Simulation summary

LiMgF3 (lithium magnesium fluoride) [Pm-3m] by PET-MAD-S 1.6 (machine-learned potential) → ΔEf -3.0 eV per atom
Sn5Ga3 intermetallic [C2/m], cell parameters taken from In5Ga3 by DFT-PBEsol → ⟨dNN⟩ 3.122 Å, mean distance d_avg of the 12 nearest atoms from the Sn site 3.190 Å
alpha-BaSnP2O8, uniaxial strain ε = -3% along [010] by DFT-PBE → CBM effective mass 0.69 mₑ
WHfV2O8 (tungsten hafnium vanadium oxide) [Cmmm], ferromagnetic by vdW-DF → density of states N(E) averaged over approximately EF ± 0.4 eV 0.467 states/eV per atom, degree of spin polarisation around EF 77.78 %, maximum site-projected spin moment 1.481 Bohr magnetons
Mg14CuCoO16 (magnesium copper cobalt oxide) [P4/mmm], under biaxial strain of -1.5% in the (001) plane by DFT-PBEsol → lattice constant a 8.311 Å, unit-cell edge length c 4.227 Å, ρ 4.087 g/cm3, ⟨dNN⟩ 2.066 Å, smallest first-neighbour distance of cobalt 2.072 Å, maximum distance from Co to its first-shell neighbors 2.114 Å
MgSiO3 [C2/m], uniaxial strain ε = +2.25% along [010] by rigid-ion Morse (force field) (remark: without LO-TO splitting) → highest optical phonon frequency at Γ 917 1/cm [experiment: unstrained MgSiO3 (R-3): highest zone-centre phonon 802 cm⁻¹ (powder, 293 K, Raman spectroscopy)]
CuCo6Ni5 intermetallic [P3m1] by DFT-PBE → density of states N(E) averaged over approximately EF ± 0.4 eV 1.089 states/eV per atom, degree of spin polarisation around EF -61.46 %, maximum site-projected spin moment 1.723 Bohr magnetons
W3MoS3Se5 [P3m1], uniaxial strain ε = -3% along [11-20] by PBE+D3(BJ) → mean transverse normal strain 0.485 %
ZnSe (zinc selenide) [P6_3/mmc] by r2SCAN+rVV10 → ΔEf -0.5 eV per atom [experiment: ZnSe (F-43m): formation enthalpy -163 kJ/mol (298 K)]
InGaAsSb [R3m] by revPBE (remark: without LO-TO splitting) → highest optical phonon frequency at Γ 209 1/cm
CsCl-type CsI by PBEsol+D3(BJ) → atomic volume 43 A^3/atom [experiment: volume 47.62 Å³/atom (diffraction)]
HgZn4S5 [R3m], +3.6% shear strain between [0001] and [11-20] by DFT-PBE → directionally averaged hole effective mass (harmonic mean) 0.458 mₑ, ΔE vs. the undeformed cell 1.903 meV/atom, shear stress component 0.784 GPa
cubic perovskite BaRuO3 [Pm-3m] by DFT (LDA) (remark: doubtful: it includes the strain energy of another functional's geometry) → ΔEf -2.4 eV per atom
ordered Ge0.25Si0.75O2 [Cmmm], +3% equibiaxial strain in (001), other strain components zero by DFT-PBEsol → ⟨dNN⟩ 1.791 Å, smallest first-neighbour distance of silicon 1.774 Å, maximum distance from Si to its first-shell neighbors 1.927 Å
Ti2Ni [Fd-3m], at 3 GPa by MEAM (force field) → atomic volume 14 A^3/atom [experiment: Ti2Ni (Fd-3m) at ambient pressure: volume 15.11 Å³/atom (diffraction)]
Na2CaSnO4 (sodium calcium tin oxide) [C2/m], under biaxial strain of -0.8% in the (010) plane by DFT-PBEsol → atomic volume 13 A^3/atom
AlB2-type YB2, uniaxial strain ε = +0.75% along [1-100] by PET-OMAD-S (machine-learned potential) → ΔE vs. the undeformed cell 0.561 meV/atom, uniaxial stress (tension positive) 2.100 GPa
MgHfS3 (magnesium hafnium sulfide) [P4mm] by DFT-PBEsol → ρ 4.016 g/cm3, ⟨dNN⟩ 2.424 Å, lattice constant a 4.890 Å, unit-cell edge length c 5.170 Å, mean distance d_avg of the 4 nearest atoms from the Mg site 2.536 Å
Ga5AlPAs5 [Pm] by HSEsol → computed electronic band gap 1.4 eV
ordered MoS1.25Se0.75 [Pm], under biaxial strain of -2.4% in the (001) plane by HSE06@PBE → computed minimum direct band gap 1.505 eV
PtRu2CoSi4 [Pm] by DFT-PBEsol → mean distance d_avg of the 10 nearest atoms from the Ru site 2.610 Å
GaAl4P5 [R3m], +3% biaxial strain in the (0001) plane, other dimensions held by GFN1-xTB (tight binding) → ΔE vs. the undeformed cell 19.00 meV/atom, mean in-plane stress (negative in compression) 4.385 GPa
PtNiAl3 intermetallic [P3m1] by PET-OMat-S (machine-learned potential) → lowest q = 0 optical phonon frequency ν_opt (minus sign if imaginary) 142.1 1/cm
CuPt-ordered Ga0.5Al0.5As [R3m], 0.5 GPa by GFN1-xTB (tight binding) → lowest q = 0 optical phonon frequency ν_opt (minus sign if imaginary) 42.72 1/cm
theta-TaN by revPBE → density of states N(E) averaged over approximately EF ± 0.2 eV 0.034 states/eV per atom
Cs2S [P63/mmc], on the lattice of Cs2Se by DFT-PBEsol → single-crystal elastic constant C11 19.45 GPa, single-crystal elastic constant C12 20.20 GPa, single-crystal elastic constant C13 4.27 GPa, single-crystal elastic constant C33 16.60 GPa, single-crystal elastic constant C44 9.09 GPa
δ-TiN, uniaxial strain ε = -2% along [001] by PW91 → lowest q = 0 optical phonon frequency ν_opt (minus sign if imaginary) 494.3 1/cm
ZrSnSe4, sheet by DFT-PBE → vacuum work function 5.9 eV
MnFeNi6 [P4/mmm], +1% biaxial strain in the (001) plane by MEAM (force field) → atomic volume 11 A^3/atom
FeTlOF3 [P21] by PBE+U → maximum site-projected spin moment 4.300 Bohr magnetons
TiMoTe4 (titanium molybdenum telluride) [C2/m], uniaxial strain ε = +1% along [010] by rev-vdW-DF2 → maximum distance from Ti to its first-shell neighbors 2.783 Å, mean transverse normal strain -0.263 %
Li6F5Br [P2/m], 6 GPa by HSE06@PBE → computed electronic band gap 4.9 eV